{"compound": "rutile GeO2", "space_group": "#136", "method": "DFT-PBEsol", "lattice constant a [Å]": 4.430, "lattice constant c [Å]": 2.886, "density [g/cm³]": 6.135, "mean distance to the nearest neighbour [Å]": 1.885, "shortest distance from Ge to its first shell of neighbours [Å]": 1.885, "longest distance from Ge to its first shell of neighbours [Å]": 1.919, "expt.": "a = 4.407, c = 2.862 Å (diffraction), density = 6.239 g/cm³ (tetragonal, 298 K)"}
{"compound": "ordered Ga0.5Al0.5Sb", "space_group": "#115", "system": "at a pressure of 2 GPa", "method": "DFT-PBEsol", "lattice constant a [Å]": 4.296, "lattice constant c [Å]": 6.062, "density [g/cm³]": 5.049, "mean distance to the nearest neighbour [Å]": 2.626, "shortest distance from Ga to its first shell of neighbours [Å]": 2.622, "longest distance from Ga to its first shell of neighbours [Å]": 2.622}
{"compound": "calcium zinc nitride (Ca2ZnN2)", "space_group": "#139", "system": "at a pressure of 8 GPa", "method": "DFT-PBEsol", "lattice constant a [Å]": 3.439, "lattice constant c [Å]": 12.21, "density [g/cm³]": 3.991, "mean distance to the nearest neighbour [Å]": 2.011, "shortest distance from Ca to its first shell of neighbours [Å]": 2.331, "longest distance from Ca to its first shell of neighbours [Å]": 2.438, "expt.": "Ca2ZnN2 (I4/mmm) at ambient pressure: a = 3.583, c = 12.658 Å"}
{"compound": "La-Zn compound LaZn", "space_group": "#221", "method": "DFT-PBEsol", "lattice constant a [Å]": 3.688, "density [g/cm³]": 6.763, "mean distance to the nearest neighbour [Å]": 3.194, "shortest distance from La to its first shell of neighbours [Å]": 3.194, "longest distance from La to its first shell of neighbours [Å]": 3.194, "expt.": "a = 3.76 Å (B2)"}
{"compound": "B2 RuAl", "space_group": "Pm-3m", "method": "DFT-r2SCAN", "lattice constant a [Å]": 2.983, "density [g/cm³]": 8.013, "mean distance to the nearest neighbour [Å]": 2.583, "mean distance from Al to its 8 nearest neighbours [Å]": 2.583, "expt.": "a = 2.992 Å (diffraction), density = 7.87 g/cm³ (CsCl type (B2), theoretical density)"}
{"compound": "ordered Ga0.5Al0.5P", "space_group": "#115", "system": "ε_biax = -2% in the (001) plane", "method": "DFT-PBEsol", "lattice constant a [Å]": 3.780, "lattice constant c [Å]": 5.550, "density [g/cm³]": 3.322, "mean distance to the nearest neighbour [Å]": 2.344, "shortest distance from Ga to its first shell of neighbours [Å]": 2.342, "longest distance from Ga to its first shell of neighbours [Å]": 2.342}
{"compound": "Ba3Al2Si2", "space_group": "Immm", "method": "DFT-r2SCAN", "lattice constant a [Å]": 4.306, "lattice constant b [Å]": 5.141, "lattice constant c [Å]": 19.96, "density [g/cm³]": 3.925, "mean distance to the nearest neighbour [Å]": 2.970, "expt.": "a = 4.204, b = 5.081, c = 19.57 Å (diffraction, on the paper's own axes)"}
{"compound": "CsCl-type ScZn", "method": "DFT-PBEsol", "lattice constant a [Å]": 3.302, "density [g/cm³]": 5.088, "mean distance to the nearest neighbour [Å]": 2.860, "mean distance from Zn to its 8 nearest neighbours [Å]": 2.860, "expt.": "a = 3.35 Å (diffraction)"}